C23H6F10O2S2 in P-1, triclinic, under 1 GPa by r²SCAN+D3(BJ) (remark: doubtful: the cell isn't fully relaxed) → mean atomic volume 10.7 Å³ per atom [lab value: C23H6F10O2S2 (P-1) at ambient pressure: volume = 12.06 Å³/atom (293 K, diffraction)]
ordered In0.25Ga0.75Te0.5Se0.5 in Cm, monoclinic by HSE06+D3 → mean atomic volume 29.4 Å³ per atom
HfZrTiSe6 in Cm, +2% uniaxial strain along [100] by r²SCAN+D3(BJ) → mean atomic volume 24.5 Å³ per atom
ordered GaTe0.25Se0.75 in P63mc, hexagonal, +1.5% [1-100] uniaxial strain by rev-vdW-DF2 → mean atomic volume 26.5 Å³ per atom